Formula, Symmetry, expt., Theory, Result
Cl6 K1 Re1, "F-43m, #216", -, HSE06, theoretical direct gap E_g^dir 1.16 eV
Cl6 Ga1 Na1 Sn2, "R3, #146", -, r2SCAN+rVV10, theoretical direct gap E_g^dir 3.61 eV; bandgap calculated with spin–orbit coupling (SOC) 3.35 eV
Ca1 O7 P2 Pd1, "Imma, #74", -, HSE06, theoretical direct gap E_g^dir 2.39 eV; bandgap calculated with spin–orbit coupling (SOC) 2.37 eV
SrBiS2F, P4/nmm, "optical gap 1.07 eV (at an unstated temperature, by optical absorption, on a powder)", HSE06, theoretical direct gap E_g^dir 1.22 eV; bandgap calculated with spin–orbit coupling (SOC) 0.69 eV; theoretical E_g^dir (with SOC) 0.69 eV